Simulation summary

Crystal & Symmetry & Functional & Result & lab value \\
\hline
K$_2$Ni$_2$CoF$_9$ & Cmmm & r2SCAN+U & volume 13.2 Å³/atom & - \\
Ca2CoVO5 & Ima2 & r2SCANh & band gap by r2SCANh 1.87 eV; excess of the least direct gap over the band gap by r2SCANh 0.10 eV & - \\
(S$_2$Cl$_3$)$_2$(SO$_4$) & C2 & PBE+D3 & magnetic moment 0.00 μB/atom & - \\
ZnBeSe$_2$ & C222 & r2SCANh & theoretical band gap 3.70 eV & - \\
M-YTaO4 & C2/c & DD-r2SCANH with spin-orbit coupling & theoretical band gap 6.70 eV & band gap = 5.0 eV (transmittance) \\
LaCu$_4$P$_3$ & P4/nmm & DFT-r2SCAN & formation energy -0.56 eV/atom & - \\
H$_3$POCl$_2$ & P1 & r2SCAN+D4 & magnetic moment 0.00 μB/atom & - \\
CaCoC & P4$_2$/mmc & DFT-r2SCAN & magnetic moment 0.00 μB/atom & - \\
Li2Mn5As4 & I-42m & r2SCAN+rVV10 & formation energy -0.56 eV/atom & - \\
K$_2$TeI$_6$ & Fm$\bar{3}$m & r2SCAN+rVV10 & volume 42.7 Å³/atom & - \\
BaAu$_2$O$_4$ & I4$_1$/a & DFT-r2SCAN & volume 15.4 Å³/atom & volume = 15.14 Å³/atom (diffraction) \\
IrBi₂ & P2₁/c, #14 & DFT-r2SCAN & bulk modulus 100 GPa & - \\
La$_2$O$_2$(OH)F & P1 & r2SCAN+rVV10 & theoretical least direct gap 5.01 eV & - \\
Mn$_2$ScO$_4$F & R$\bar{3}$m & r2SCAN+U & largest atomic moment 3.18 μB; magnetisation 0.00 T & - \\
(C$_2$H$_6$O)(Cl$_2$) & C2/c & r2SCAN+D4 & formation energy -0.30 eV/atom & - \\
NdO$_5$H$_7$ & Pnma & a learned potential, on a structure that the potential relaxed and DFT didn't & volume by a learned potential, on a structure that it relaxed and DFT didn't 8.88 Å³ per atom; formation energy by a learned potential, on a structure that it relaxed and DFT didn't -1.602 eV per atom; energy above rivals by a learned potential, on a structure that it relaxed and DFT didn't 62 meV per atom & - \\
Si2O(SO4)3 & Ia-3 & DFT-r2SCAN & formation energy -1.75 eV/atom & - \\
HfVCN & P4/nmm & DFT-r2SCAN & bulk modulus 266 GPa & - \\
LiNbN$_2$ & P6$_3$/mmc & DFT-r2SCAN & magnetic moment 0.00 μB/atom & - \\
MoB2O6 & Pmn21 & DFT-HSE06 & theoretical least direct gap 4.73 eV & - \\
Cu$_2$ZnSiTe$_4$ & I$\bar{4}$2m & HSE06 with spin-orbit coupling & share of the conduction edge's spins on one axis in HSE06 53 %; overall share of the conduction edge's spins on one axis in HSE06 50 %; valley splitting of the valence edge in HSE06 0.000 meV; excess of the least direct gap over the band gap with spin-orbit coupling in HSE06 0.13 eV & - \\
RuO(SeO$_3$) & C2/m & r2SCAN+rVV10 & magnetic moment 0.00 μB/atom & - \\
LiH$_2$PO$_4$·H$_2$O & C2 & r2SCAN+D4 & density 1.85 g/cm³; energy above competing phases 45 meV/atom & - \\
IrBe$_2$ & I4/mmm & DFT-r2SCAN & formation energy -0.57 eV/atom & - \\